compound	symmetry	case	functional	remark	result	lab value
Cs3AuIBr	Imm2	-	r2SCAN meta-GGA	-	highest zone-centre vibration of the computed cell 83.92 cm⁻¹; energy of mixing from Cs3AuI2 and Cs3AuBr2 in the Immm structure 4.007 meV/atom	-
ordered Cd0.25Zn0.75S	R3m	-	GW (G0W0 from r²SCAN)	-	theoretical band gap 2.81 eV	Cd0.25Zn0.75S (alloy, P63mc): band gap = 3.2 eV (film, optical absorption)
Mn5Ge	P-3m1	-	r2SCAN meta-GGA	without LO-TO splitting	top optical phonon 266 cm-1	-
Sr3Ag2Mg2P4	P-3m1	biaxial ε∥ = +1%, (10-10) plane	HSE06 hybrid DFT	-	theoretical band gap 0.78 eV	-